Formula, Symmetry, System, Functional, Remark, Result, expt.
trigonal ordered PbCd2Se1.5Te1.5, P3m1, -, GLLB-SC, -, m_e* 0.29 m_e, -
monoclinic ordered Sc0.75Al0.25N, Pm, same cell size and shape as In3AlN4, PBEsol, doubtful, directional harmonic mean hole mass ⟨1/m_h*⟩⁻¹ 2.494 m_e, -
tetragonal CaLa2Cu2O6, I4/mmm, -, SevenNet-0 (machine-learned potential), -, G_VRH 42.36 GPa; E_Hill 114.3 GPa; elastic tensor component C11 240.5 GPa; elastic tensor component C12 88.63 GPa; elastic tensor component C13 72.70 GPa; elastic tensor component C33 200.8 GPa, -
rhombohedral silver chromium disulfide, R3m, [0001] axis strained uniaxially by -2%, r²SCAN, -, volume 18.2 A^3/atom, unstrained AgCrS2 (R3m): volume 18.11 Å³/atom (diffraction)
hexagonal KCo2In9, P6/mmm, -, PBEsol, -, lattice parameter a 8.703 Å; length of lattice vector c 4.173 Å; density 7.221 g/cc; mean NN distance 2.763 Å, "a = 8.791, c = 4.236 Å (293 K, diffraction)"
rhombohedral Li8VO6, R-3, -1% biaxial strain parallel to (0001), PBE, -, net spin moment 0.07 μ_B/atom, -
monoclinic Cr5Mn5Ni2O16, Cm, -, PBE+U, -, largest local magnetic moment (spin contribution) 4.550 μB, -
rhombohedral Li2TaSbO6, R3, +2.4% biaxial strain parallel to (11-20), PBEsol, doubtful, directional harmonic mean hole mass ⟨1/m_h*⟩⁻¹ 2.286 m_e, -
tetragonal Ba2SnTiO6, P4/mmm, [100] axis strained uniaxially by +0.5%, PBEsol, -, calculated band-gap energy 1.82 eV, -
monoclinic ordered Sn0.5Si0.5O2, P2_1, -, r²SCAN, -, m_e* 0.58 m_e, -
trigonal NbMoN2, P3m1, under 12 GPa, PBE, -, DOS within ~0.2 eV of E_F 0.611 states/eV per atom; mean Fermi velocity ⟨v_F⟩ 3.048 10⁵ m/s, -
monoclinic BiSbTe3, P2_1/m, -, PBE+D3(BJ), -, volume 32.6 A^3/atom, -
orthorhombic ordered Ba0.5Sr0.5TiO3, Amm2, -, mBJ, doubtful, directional harmonic mean hole mass ⟨1/m_h*⟩⁻¹ 1.545 m_e, -
hcp Ba, P63/mmc, -, PBEsol, -, volume 58.3 A^3/atom, "Ba (Im-3m): volume 63.44 Å³/atom (300 K, diffraction)"
tetragonal lead(IV) sulfide, I4/mcm, -0.5% biaxial strain parallel to (100), PBEsol, -, volume 22.8 A^3/atom, -
orthorhombic Au3Sb, Pmm2, -, PBEsol, -, DOS within ~0.2 eV of E_F 0.304 states/eV per atom; mean Fermi velocity ⟨v_F⟩ 8.470 10⁵ m/s, -
bismuth telluride, -, "2D slab, biaxially strained in plane by +1%", PBE+D3(BJ), -, electron affinity χ 4.51 eV, -
hexagonal YCo4B, P6/mmm, spin-unpolarized, PBE, -, DOS within ~0.4 eV of E_F 1.488 states/eV per atom; ΔE vs. the FM-initialized calculation 61.46 meV per Co atom, -
MgCdZnS3, P3m1, -, PBE, -, enthalpy of formation -0.93 eV/atom, -
monoclinic hafnium oxide, P2_1/c, -1.2% biaxial strain parallel to (001), PBEsol, -, m_e* 1.21 m_e, -
orthorhombic ReMoO6, Imma, under 4.5 GPa, r²SCAN, -, lattice parameter a 7.464 Å; lattice parameter b 7.473 Å; length of lattice vector c 7.632 Å; density 5.900 g/cc; mean NN distance 1.819 Å, -
orthorhombic ordered In0.5Al0.5P0.5As0.5, Pmm2, +1.5% biaxial strain parallel to (001), LDA, -, calculated band-gap energy 0.88 eV, -
Sr2HfTiO6, Fm-3m, +2.4% biaxial strain in the (111) plane, PBE, -, lattice parameter a 8.163 Å; density 6.083 g/cc; mean NN distance 2.167 Å; minimum first-shell distance around O 1.993 Å; first-shell O bond distance (max.) 2.088 Å; perpendicular strain ε_⊥ along the (111) normal -1.620 %, -
Nb2WTiO8, Pm, "+1.6% biaxial strain in the (001) plane, other dimensions held", MACE-MPA-0 (machine-learned potential), -, strain-induced change in total energy 5.836 meV/atom; avg. in-plane stress (+ = tension) 4.534 GPa, -
double perovskite Ba2ZnOsO6, -, under 3 GPa, LDA, -, net spin moment 0.14 μ_B/atom, -
monoclinic Ta3VO10, Pm, +1.5% biaxial strain parallel to (100), PET-MAD-S 1.6 (machine-learned potential), -, strain-induced change in total energy 7.383 meV/atom; avg. in-plane stress (+ = tension) 5.813 GPa, -
hexagonal Ge3Hf3N8, P-6, -, PBE, -, calculated minimum direct band gap 1.655 eV, -
orthorhombic Sr3HfTi2O9, Cmmm, -1% biaxial strain parallel to (001), PBEsol, -, lattice parameter a 5.540 Å; lattice parameter b 16.62 Å; length of lattice vector c 4.006 Å; density 6.131 g/cc; mean NN distance 2.092 Å; minimum first-shell distance around O 1.909 Å, -
cubic perovskite calcium stannate, Pm-3m, -, WC, -, m_e* 0.22 m_e, -
rhombohedral SnCdSeTe, R3m, same cell size and shape as SnGeSeTe, rVV10, -, softest optical mode frequency at q = 0 (negative if unstable) 48.11 cm^-1, -
monoclinic PbGe3, C2/m, -, PET-OMat-S (machine-learned potential), without LO-TO splitting, maximum zone-center phonon frequency (no LO-TO splitting) 251 cm^-1, -
monoclinic Mg10TlIn, C2, -1.2% biaxial strain parallel to (001), PBE, -, calculated band-gap energy 0.00 eV, -